First-principles data

Mn2Sb3V3O14 in R-3m / PBE+U / average volume per atom 11.6 Å3/atom
SrFe2ZrO6 (strontium iron zirconium oxide) in P4/mmm / rigid-ion Morse (force field) / average volume per atom 11.2 Å3/atom
Ta5Nb3C8 in R3m, +0.75% uniaxial strain along [0001] / GGA-PBE / average volume per atom 11.3 Å3/atom
In4AlP5 (indium aluminum phosphide) in Imm2, P = 2 GPa / GGA-PBEsol / average volume per atom 24.0 Å3/atom
ZrSn2GeSi2N8 in Pm, uniaxial strain ε = -4.5% along [001] / GGA-PBE / average volume per atom 13.8 Å3/atom
K2As2SnS6 in P-3 / GGA-PBE / average volume per atom 26.8 Å3/atom [expt.: volume 25.59 Å³/atom (293 K, diffraction)]
HfWTi2O8 in Pmmm / GGA-PBEsol / average volume per atom 11.2 Å3/atom
MgGeN2 (magnesium germanium nitride) in P3m1, P = 4 GPa / WC / average volume per atom 11.7 Å3/atom
2H-aluminum nitride / RPBE / average volume per atom 10.8 Å3/atom [expt.: volume 10.43 Å³/atom (diffraction)]
In2GaAlO6 (indium gallium aluminum oxide) in P-6m2, (0001)-plane biaxial strain: +0.5% / MACE-MPA-0 (machine-learned potential) / average volume per atom 11.7 Å3/atom
KLaTi2O6 (potassium lanthanum titanium oxide) in P4/mmm / GGA-PBE / average volume per atom 12.2 Å3/atom
intermetallic Ni2Cu2In3Sn in Pmm2 / GGA-PBE / average volume per atom 17.5 Å3/atom